Computed values

Al3YLa2O9 in P4/mmm, +1.5% equibiaxial strain in (001) by PBE → cell volume per atom 11.0 A^3/atom
ordered WS0.5Se1.5 in P3m1 by GFN1-xTB (tight binding) → cell volume per atom 18.3 A^3/atom
V2W3C2N3 in Pm, +3% biaxial strain in the (001) plane by LDA → cell volume per atom 9.8 A^3/atom
Si4Ge3C in P-43m, +3% equibiaxial strain in (111) by PET-OMat-S (machine-learned potential) → cell volume per atom 19.3 A^3/atom
Pt, at p = 15 GPa by GFN1-xTB (tight binding) → cell volume per atom 16.2 A^3/atom [experiment: Pt (Fm-3m) at ambient pressure: volume = 15.09 Å³/atom (diffraction)]
Mg5Zn2O7 in C2/m, +4.5% uniaxial strain along [010] by PBEsol → cell volume per atom 9.7 A^3/atom
Ag2Pd in Immm by PET-OMAD-S (machine-learned potential) → cell volume per atom 15.8 A^3/atom
ScHfLaKO6 in F-43m by MACE-MPA-0 (machine-learned potential) → cell volume per atom 14.1 A^3/atom
Sn9Si7 in Cmm2, -0.8% biaxial strain in the (001) plane by MACE-MPA-0 (machine-learned potential) → cell volume per atom 28.0 A^3/atom
YRbCs2F6 in Fm-3m by PBE → cell volume per atom 23.5 A^3/atom [experiment: volume = 22.29 Å³/atom (diffraction)]
PtCoFe in C2/m by LDA → cell volume per atom 12.1 A^3/atom
Mg4GeSiO8 in F-43m by PET-OMat-S (machine-learned potential) → cell volume per atom 10.0 A^3/atom